Calculated properties

copper(I) nitride (Cu3N) (Pm-3m), on the r2SCAN structure by r²SCAN with independent particles and HSE06's gap, where absorption reaches 1 per μm (remark: by direct transitions alone, 0.79 eV above the indirect gap) => theoretical optical gap 1.66 eV [measured: band gap = 1.75 eV]
YAg2 (I4/mmm) by DFT-r2SCAN => volume 21.2 Å³ per atom
Lu5Si3 (P63/mcm) by DFT (LDA) => formation energy -0.74 eV per atom
rhombohedral perovskite cesium germanium trichloride by BEEF-vdW => lattice constant a 7.850 Å, lattice constant c 9.970 Å
A15 triniobium aluminide by optB88-vdW => formation energy -0.17 eV per atom [measured: formation enthalpy = -77 kJ/mol (powder, 298 K, Knudsen effusion vapour pressure)]
stannite Cu2ZnGeSe4 (I-42m) by DFT-PBE => volume 22.6 Å³ per atom [measured: volume = 21.73 Å³/atom (diffraction)]
rock-salt TaC (Fm-3m), on the r2SCAN structure by RPA => formation energy -0.73 eV per atom [measured: formation enthalpy = -35 kcal/mol (298 K)]
α-manganese(II) sulfide (Fm-3m) by OFR2 => volume 16.4 Å³ per atom [measured: volume = 17.82 Å³/atom (diffraction)]
defect chalcopyrite zinc indium telluride by revPBE => lattice constant a 6.341 Å, lattice constant c 12.800 Å [measured: a = 6.122, c = 12.24 Å (defect chalcopyrite, 298 K)]
phenakite (beryllium silicate) by revTPSS => formation energy -2.80 eV per atom [measured: formation enthalpy = -2149.3 kJ/mol (298.15 K)]
α-strontium aluminate by PBE0 => theoretical band gap 6.66 eV [measured: optical gap = 6.5 eV (onset of fundamental absorption in VUV spectra)]
1T-VSe2 (P-3m1) by DFT-PBE => volume 22.7 Å³ per atom